{"compound": "triclinic Ba2LaRuO6", "space_group": "P-1", "system": "ε_[100] = -1%, uniaxial", "method": "SevenNet-0 (machine-learned potential)", "elastic strain energy [meV/atom]": 0.436, "uniaxial stress σ (positive in tension) [GPa]": -0.883}
{"compound": "rhombohedral WAl", "space_group": "R-3m", "method": "GGA-PBE", "N(E) within ~0.2 eV of E_F [states/eV per atom]": 0.557, "average Fermi velocity [10⁵ m/s]": 5.828}
{"compound": "monoclinic MnFe3Ni4", "space_group": "P2/m", "system": "(001) plane strained biaxially by -0.75%", "method": "GGA-PBEsol", "longest Mn bond length in the first coordination shell [Å]": 2.486, "out-of-plane strain ε_⊥ for the (001) orientation [%]": 0.293}
{"compound": "rhombohedral Ga8P3NAs4", "space_group": "R3m", "method": "MACE-MPA-0 (machine-learned potential)", "bulk modulus B_0 [GPa]": 74}
{"compound": "In2GaAlSe6", "space_group": "Cm", "method": "GGA-PBEsol", "calculated band gap [eV]": 0.60}
{"compound": "monoclinic NbS2Cl2", "space_group": "C2/m", "system": "ε_[100] = -1.6%, uniaxial", "method": "r2SCAN+D3(BJ)", "orientationally averaged effective hole mass (harmonic average) [m0]": 2.297, "elastic strain energy [meV/atom]": 1.369, "uniaxial stress σ (positive in tension) [GPa]": -1.156}
{"compound": "rhombohedral Zr3Si3N8", "space_group": "R3", "system": "(0001) plane strained biaxially by +2.4%", "method": "vdW-DF-C09", "calculated minimum direct band gap [eV]": 2.340}
{"compound": "NiSe2", "space_group": "Pa-3", "system": "-3% biaxial strain in the (111) plane", "method": "PET-OMat-S (machine-learned potential)", "mean atomic volume [Å3/atom]": 17.0, "experiment": "unstrained NiSe2 (Pa-3): volume 17.67 Å³/atom (diffraction)"}